monoclinic InTe [C2/m, monoclinic]; DFT-HSE06; calculated bandgap 1.0 eV; vs expt.: InTe (I4/mcm): band gap 0.22 eV (polycrystal, optical absorption)
rhombohedral RbNbBr₃Cl₃ [R3, rhombohedral]; DFT-HSE06; calculated bandgap 2.6 eV
orthorhombic Na₂SrZnSb₂ [Pmc2₁, orthorhombic]; DFT-HSE06; calculated bandgap 0.6 eV
orthorhombic Rb₂CS₃ [Fmm2, orthorhombic]; DFT-HSE06; calculated bandgap 2.5 eV
monoclinic La₂MgPtO₆ [P2₁/c, monoclinic]; DFT-HSE06; calculated bandgap 3.9 eV
hexagonal CaGaGe [P6₃/mmc, hexagonal]; DFT-r2SCAN; calculated bandgap 0.0 eV
Ca2PF [Pmmn]; GW (G0W0@r2SCAN); calculated bandgap 2.5 eV
tetragonal RbCaN [P4/nmm, tetragonal]; r2SCAN+rVV10; calculated bandgap 1.3 eV